Within rev-vdW-DF2, Pt$_{2}$TiS$_{2}$Se$_{4}$ (P$\bar{3}$m1, no. 164) (biaxially strained by -2% in the (0001) plane) is found to have a volume of 20.4 Å3/atom.

Experimentally, VCl3 (R-3) has a volume of 22.62 Å³/atom (diffraction). the vanadium chloride VCl$_{3}$ (C2/m, no. 12) was studied in rVV10, where its volume equals 22.4 Å3/atom.

In the lab, InSb (F-43m) shows a volume of 34.12 Å³/atom (diffraction). InSb (Cmcm) was studied in MS-PBEl, where its volume equals 27.9 Å3/atom.

the niobium vanadium ruthenium silicide NbVRu$_{3}$Si$_{2}$ (R3m, no. 160) (biaxially strained by +2% in the (0001) plane) was studied in PBEsol, where its volume equals 14.7 Å3/atom.

In the lab, Sr2YNbO6 (P21/c) at ambient pressure shows a volume of 14.05 Å³/atom (293 K, diffraction). Sr2YNbO6 (P21/c) (at 8 GPa) was studied in PBEsol, where its volume equals 13.2 Å3/atom.

PbGeTe6 (P4/mmm) (+1.6% biaxial strain in the (110) plane) was studied in PBEsol, where its volume equals 30.7 Å3/atom.

Measurements on SrRuO3 (Pnma) find a volume of 12.08 Å³/atom (diffraction). Within HSEsol, the strontium ruthenium oxide SrRuO$_{3}$ (P2$_{1}$/m, no. 11) is found to have a volume of 12.1 Å3/atom.

Experiment gives TaO2 (I41/a) a volume of 11.31 Å³/atom (diffraction). Within PET-OMat-S (machine-learned potential), the tantalum oxide TaO$_{2}$ (I4$_{1}$/a, no. 88) is found to have a volume of 12.0 Å3/atom.

the lanthanum rhodium silicide La$_{3}$Rh$_{4}$Si$_{4}$ (Immm, no. 71) was studied in r²SCAN, where its volume equals 19.6 Å3/atom.

Within rVV10, MnVCl4I2 (C2/m) is found to have a volume of 27.5 Å3/atom.

the tantalum molybdenum oxide TaMo$_{3}$O$_{8}$ (R$\bar{3}$, no. 148) was studied in r²SCAN, where its volume equals 10.6 Å3/atom.

VMoS2Se2 (R3m) (-0.8% biaxial strain in the (0001) plane) was studied in rev-vdW-DF2, where its volume equals 18.6 Å3/atom.

As measured, Zn3P2O8 (C2/c) has a volume of 12.80 Å³/atom (diffraction). Within r²SCAN, Zn3P2O8 (P-1) is found to have a volume of 11.2 Å3/atom.

the lead tin cadmium telluride Pb$_{3}$SnCd$_{2}$Te$_{6}$ (P$\bar{3}$m1, no. 164) was studied in r²SCAN, where its volume equals 32.1 Å3/atom.

Within GFN1-xTB (tight binding), Ga$_{2}$In$_{2}$P$_{3}$As (Pm, no. 6) (biaxially strained by +0.75% in the (001) plane) is found to have a volume of 24.5 Å3/atom.

TiAlO3 (Pnma) was studied in PBEsol, where its volume equals 9.0 Å3/atom.

intermetallic MgPtNiIn (F$\bar{4}$3m, no. 216) (+2% uniaxial strain parallel to [111]) was studied in PBEsol, where its volume equals 15.5 Å3/atom.

Within BLYP, intermetallic TiTaNiCu$_{2}$ (P4/nmm, no. 129) (biaxially strained by -2.4% in the (110) plane) is found to have a volume of 14.0 Å3/atom.

AgTlO2 (R-3m) was studied in PBEsol, where its volume equals 16.1 Å3/atom.

intermetallic BaPdSn$_{2}$ (Cmcm, no. 63) was studied in HSEsol, where its volume equals 26.9 Å3/atom.

As measured, unstrained BaMgF4 (Cmc21) has a volume of 14.43 Å³/atom (10 K, diffraction). Within MACE-MPA-0 (machine-learned potential), the barium magnesium fluoride BaMgF$_{4}$ (Cmcm, no. 63) (+3% uniaxial strain parallel to [010]) is found to have a volume of 15.7 Å3/atom.

the lanthanum aluminum hafnium oxide LaAlHfO$_{5}$ (C2/c, no. 15) was studied in MACE-MPA-0 (machine-learned potential), where its volume equals 13.4 Å3/atom.

Al$_{2}$In$_{4}$P$_{5}$As (P3m1, no. 156) (biaxially strained by -0.8% in the (0001) plane) was studied in HSE06, where its volume equals 24.0 Å3/atom.

CsInMo2O8 (P-3m1) (+2.4% uniaxial strain along [11-20]) was studied in HSE06, where its volume equals 20.8 Å3/atom.